Task: estimate the HISS result for CsCl-type PdAl (under biaxial strain of +2.4% in the (001) plane).
Answer: electronic DOS in a window of about ±0.2 eV centered on the Fermi energy 0.248 states/eV per atom and mean Fermi velocity ⟨vF⟩ 13.32 10⁵ m/s

Task: estimate the SG4 result for TaAu (Cmme).
Answer: electronic DOS in a window of about ±0.2 eV centered on the Fermi energy 0.747 states/eV per atom and mean Fermi velocity ⟨vF⟩ 4.761 10⁵ m/s

Task: estimate the r²SCAN result for ScCo3C (#221) (keeping the ScRh3C lattice).
Answer: electronic DOS in a window of about ±0.2 eV centered on the Fermi energy 0.723 states/eV per atom, spin polarization P close to the Fermi level -61.45 % and largest atomic spin magnetic moment 1.625 μ_B

Task: estimate the r²SCAN+D3(BJ)-ATM+SOC result for NbPt2S3Se3 (#8).
Answer: electronic DOS in a window of about ±0.2 eV centered on the Fermi energy 0.333 states/eV per atom

Q: What does HSE06 give for Ba2TiNbO6 (Fm-3m)?
A: The electronic DOS in a window of about ±0.2 eV centered on the Fermi energy is 0.191 states/eV per atom.

Q: What does HSE12 give for RuIr3 (#139)?
A: The electronic DOS in a window of about ±0.2 eV centered on the Fermi energy is 0.639 states/eV per atom and the mean Fermi velocity ⟨vF⟩ is 8.044 10⁵ m/s.

Task: estimate the LDA (VWN) result for NbNi2 (#71) (under biaxial strain of +1.2% in the (001) plane).
Answer: electronic DOS in a window of about ±0.2 eV centered on the Fermi energy 0.737 states/eV per atom and mean Fermi velocity ⟨vF⟩ 3.577 10⁵ m/s

Task: estimate the HSEsol result for CaYSi2 (#38).
Answer: electronic DOS in a window of about ±0.2 eV centered on the Fermi energy 0.441 states/eV per atom and mean Fermi velocity ⟨vF⟩ 4.248 10⁵ m/s

Task: estimate the LDA result for Cu2PdZn3 (#123).
Answer: electronic DOS in a window of about ±0.2 eV centered on the Fermi energy 0.300 states/eV per atom

Task: estimate the rev-vdW-DF2 result for NbMoS3Se (P3m1) (+1.5% uniaxial strain along [11-20]).
Answer: electronic DOS in a window of about ±0.2 eV centered on the Fermi energy 0.505 states/eV per atom, energy difference ΔE with respect to the unstrained lattice 2.122 meV/atom and uniaxial stress σ (positive in tension) 2.291 GPa

Task: estimate the LDA result for WVN (#12).
Answer: electronic DOS in a window of about ±0.2 eV centered on the Fermi energy 0.597 states/eV per atom

Q: What does PBEsol give for LaZnGe3 (#119)?
A: The electronic DOS in a window of about ±0.2 eV centered on the Fermi energy is 0.425 states/eV per atom, the C11 is 78.24 GPa, the C12 is 70.76 GPa, the C13 is 66.74 GPa, the C33 is 91.89 GPa and the C44 is -4.54 GPa.

Task: estimate the rSCAN result for ZrAgZn2 (#225).
Answer: electronic DOS in a window of about ±0.2 eV centered on the Fermi energy 0.431 states/eV per atom and mean Fermi velocity ⟨vF⟩ 5.351 10⁵ m/s

Task: estimate the rev-vdW-DF2 result for PtSb2 (#225).
Answer: electronic DOS in a window of about ±0.2 eV centered on the Fermi energy 0.360 states/eV per atom

Task: estimate the LDA result for Sc2SiTe (#160).
Answer: electronic DOS in a window of about ±0.2 eV centered on the Fermi energy 0.339 states/eV per atom and mean Fermi velocity ⟨vF⟩ 4.204 10⁵ m/s

Q: What does optB88-vdW give for Ti2Pd2Zn2InAl (P-4m2)?
A: The electronic DOS in a window of about ±0.2 eV centered on the Fermi energy is 0.503 states/eV per atom.

Q: What does PBEsol give for LuCuCd (#194)?
A: The electronic DOS in a window of about ±0.2 eV centered on the Fermi energy is 0.600 states/eV per atom, the GH is 27.28 GPa, the aggregate Young's modulus Y (VRH) is 73.40 GPa, the isotropic Poisson ratio (VRH) is 0.345, the longitudinal wave velocity of the polycrystalline aggregate is 3.368 km/s and the polycrystalline transverse sound velocity is 1.637 km/s.

Q: What does TM give for InGa2Zn (#47)?
A: The electronic DOS in a window of about ±0.2 eV centered on the Fermi energy is 0.372 states/eV per atom and the mean Fermi velocity ⟨vF⟩ is 9.866 10⁵ m/s.

Q: What does WC give for Ir2PtNi (#119) (under biaxial strain of +1.5% in the (001) plane, other dimensions fixed)?
A: The electronic DOS in a window of about ±0.2 eV centered on the Fermi energy is 1.237 states/eV per atom and the mean Fermi velocity ⟨vF⟩ is 3.245 10⁵ m/s.

Q: What does r²SCAN give for MoWAl (#42) (keeping the TiWAl lattice)?
A: The electronic DOS in a window of about ±0.2 eV centered on the Fermi energy is 0.707 states/eV per atom.

Q: What does PBEsol give for Au2In2BiSb (#160)?
A: The electronic DOS in a window of about ±0.2 eV centered on the Fermi energy is 0.397 states/eV per atom, the GH is 12.56 GPa, the aggregate Young's modulus Y (VRH) is 35.66 GPa, the C11 is 91.65 GPa, the C12 is 65.58 GPa and the C13 is 64.25 GPa.

Q: What does PBEsol give for Y2Zr2Ag (#139)?
A: The electronic DOS in a window of about ±0.2 eV centered on the Fermi energy is 1.176 states/eV per atom, the GH is 33.23 GPa, the aggregate Young's modulus Y (VRH) is 86.74 GPa, the C11 is 120.8 GPa, the C12 is 36.87 GPa and the C13 is 62.90 GPa.

Q: What does r²SCAN give for Ti3Mo3Sb2 (#155)?
A: The electronic DOS in a window of about ±0.2 eV centered on the Fermi energy is 0.536 states/eV per atom.

Q: What does LDA give for Zr3SeTe5 (#156) (under biaxial strain of +0.8% in the (0001) plane)?
A: The electronic DOS in a window of about ±0.2 eV centered on the Fermi energy is 0.286 states/eV per atom.

Task: estimate the r²SCAN result for Nb3MoRu2 (#65) (under biaxial strain of +1.5% in the (001) plane, other dimensions fixed).
Answer: electronic DOS in a window of about ±0.2 eV centered on the Fermi energy 0.708 states/eV per atom, energy difference ΔE with respect to the unstrained lattice 12.18 meV/atom and ⟨σ∥⟩ (tension positive) 7.838 GPa

Task: estimate the LDA result for SnGeSi (#156) (under biaxial strain of -2% in the (0001) plane).
Answer: electronic DOS in a window of about ±0.2 eV centered on the Fermi energy 0.067 states/eV per atom

Q: What does optB88-vdW give for ZrMoN2 (Pmmn)?
A: The electronic DOS in a window of about ±0.2 eV centered on the Fermi energy is 0.538 states/eV per atom.

Q: What does PBEsol give for Ba2ScRuO6 (#225) (remark: not the ground state)?
A: The electronic DOS in a window of about ±0.2 eV centered on the Fermi energy is 0.288 states/eV per atom and the spin polarization P close to the Fermi level is 43.04 %.

Q: What does r²SCAN+rVV10 give for L21 NbCo2Al (shear strain of +4.5% between the [001] and [110] directions)?
A: The electronic DOS in a window of about ±0.2 eV centered on the Fermi energy is 0.214 states/eV per atom, the mean Fermi velocity ⟨vF⟩ is 4.472 10⁵ m/s, the spin polarization P close to the Fermi level is 99.94 %, the largest atomic spin magnetic moment is 1.185 μ_B, the energy difference ΔE with respect to the unstrained lattice is 11.30 meV/atom and the shear stress is 6.201 GPa.
Measurements on unstrained NbCo2Al (Fm-3m) find an ordered moment of 0.67 μB (for Co).

Task: estimate the rev-vdW-DF2 result for IrRh2 (P-3m1).
Answer: electronic DOS in a window of about ±0.2 eV centered on the Fermi energy 1.165 states/eV per atom and mean Fermi velocity ⟨vF⟩ 5.409 10⁵ m/s

Q: What does rMS-RPBEl give for Ta3In (#123) ([001] axis strained uniaxially by +1.6%)?
A: The electronic DOS in a window of about ±0.2 eV centered on the Fermi energy is 0.531 states/eV per atom, the mean Fermi velocity ⟨vF⟩ is 3.877 10⁵ m/s, the energy difference ΔE with respect to the unstrained lattice is 1.842 meV/atom and the uniaxial stress σ (positive in tension) is 2.116 GPa.

Q: What does vdW-DF3-opt2 give for ZrNiSb (P63mc) (on the lattice of TiNiSb)?
A: The electronic DOS in a window of about ±0.2 eV centered on the Fermi energy is 0.492 states/eV per atom.